With PET-OMAD-S (machine-learned potential), we obtain for rhombohedral ordered Cd0.5Zn0.5SiO3 (space group R3) (+1.5% [1-100] uniaxial strain) a cell volume per atom of 9.8 A^3/atom.

With PET-OMAD-S (machine-learned potential), we obtain for orthorhombic ordered W0.5Mo0.5 (space group Pmm2) a cell volume per atom of 15.5 A^3/atom.

Calculations on monoclinic ordered Mg0.75Zn0.25O (space group C2/m) with PET-OMAD-S+D3(BJ) (machine-learned potential) yield a cell volume per atom of 9.2 A^3/atom.

Calculations on Pd2In3Al (space group Cmmm) with AM05 yield a cell volume per atom of 20.6 A^3/atom.

Calculations on monoclinic Ge1 Si3 Ta1 Ti1 (space group C2) (at 4.5 GPa) with PET-OMat-S (machine-learned potential) yield a cell volume per atom of 14.5 A^3/atom.

Calculations on monoclinic Pd1 Pt3 Si4 (space group Pm) (ε_biax = +2.25% in the (010) plane) with LDA yield a cell volume per atom of 14.9 A^3/atom.

With PBE, we obtain for trigonal C1 Mo1 N1 Nb1 (space group P3m1) (ε_biax = -1.2% in the (0001) plane) a cell volume per atom of 10.6 A^3/atom.

With PET-OMAD-S (machine-learned potential), we obtain for tetragonal ordered Mg0.6Cd0.4O (space group I4/mmm) a cell volume per atom of 11.1 A^3/atom.

With PET-MAD-S 1.6 (machine-learned potential), we obtain for tetragonal ordered Ga0.5Al0.5P (space group P-4m2) (at 3 GPa) a cell volume per atom of 19.7 A^3/atom.

With PBE, we obtain for Pd5PtSn2 (space group Pmm2) (at 2.5 GPa) a cell volume per atom of 16.3 A^3/atom.

With PBE, we obtain for monoclinic ordered SnS0.25Se0.25Te0.5 (space group P2/m) a cell volume per atom of 29.5 A^3/atom.

When unstrained ZnS (F-43m) is measured, the volume is 19.78 Å³/atom (diffraction). Calculations on zinc blende ZnS (space group F-43m) (-1% [110] uniaxial strain) with WC yield a cell volume per atom of 19.5 A^3/atom.

Calculations on cubic Cr4 Cu1 S8 V1 (space group F-43m) (ε_biax = +1.5% in the (001) plane) with PBE (remark: not the ground state) yield a cell volume per atom of 17.9 A^3/atom.

With PBE, we obtain for tetragonal Al2 Mn1 Ni1 (space group P4/mmm) (ε_biax = -3% in the (100) plane) a cell volume per atom of 12.2 A^3/atom.

With PBEsol, we obtain for rhombohedral Hf3 N8 Sn3 (space group R-3m) a cell volume per atom of 13.1 A^3/atom.

Calculations on orthorhombic In2 N1 P1 Sr4 (space group Amm2) with r2SCAN+D3(BJ) yield a cell volume per atom of 29.4 A^3/atom.

With PBE, we obtain for Ta3NbCN3 (space group Cm) a cell volume per atom of 13.3 A^3/atom.

With SevenNet-0 (machine-learned potential), we obtain for trigonal Co2 Ni1 Si6 (space group P-3m1) (at 8 GPa) a cell volume per atom of 12.4 A^3/atom.

With PBEsol, we obtain for orthorhombic Al1 Mo3 Nb3 Pt1 (space group Pmm2) (ε_biax = -0.75% in the (100) plane) a cell volume per atom of 15.8 A^3/atom.

With PBEsol, we obtain for tetragonal Ba1 O6 Pb1 Zr2 (space group P4/mmm) a cell volume per atom of 14.4 A^3/atom.

With GFN1-xTB (tight binding), we obtain for rhombohedral Ge2 Pb1 Si7 (space group R3m) a cell volume per atom of 24.1 A^3/atom.

With PET-OMat-S (machine-learned potential), we obtain for cubic Ag2 Mg3 Te4 (space group P-43m) a cell volume per atom of 31.7 A^3/atom.

When MnPt3 (Pm-3m) at ambient pressure is measured, the volume is 14.80 Å³/atom (diffraction). With PBEsol, we obtain for L12 MnPt3 (space group Pm-3m) (at 6 GPa) a cell volume per atom of 14.2 A^3/atom.

With SevenNet-0+D3(BJ) (machine-learned potential), we obtain for ScIn3O6 (space group P-3m1) (+0.8% uniaxial strain along [11-20]) a cell volume per atom of 13.4 A^3/atom.

With PBEsol, we obtain for monoclinic Cl1 N1 Rb4 (space group C2/m) a cell volume per atom of 45.6 A^3/atom.

With PBEsol, we obtain for monoclinic ordered Mg0.125Cd0.875O (space group Pm) a cell volume per atom of 15.7 A^3/atom.

With PBEsol, we obtain for monoclinic ordered Ge2.5Si0.5N4 (space group Pm) (ε_biax = -1% in the (100) plane) a cell volume per atom of 11.9 A^3/atom.

As measured, RbZnF3 (P63/mmc) has a volume of 14.50 Å³/atom (diffraction). With PBE+D3, we obtain for cubic perovskite RbZnF3 a cell volume per atom of 14.7 A^3/atom.

With PET-MAD-S 1.6+D3(BJ) (machine-learned potential), we obtain for trigonal ordered GaTe0.25Se0.25S0.5 (space group P3m1) a cell volume per atom of 24.2 A^3/atom.

Calculations on monoclinic Pt1 Se4 Ta1 (space group P2/m) with vdW-DF-cx yield a cell volume per atom of 22.3 A^3/atom.

Calculations on GeSi2 (space group Cm) with GFN1-xTB (tight binding) yield a cell volume per atom of 22.7 A^3/atom.

Calculations on orthorhombic Ga1 Lu1 Sn1 (space group Imma) with PBE yield a cell volume per atom of 23.3 A^3/atom.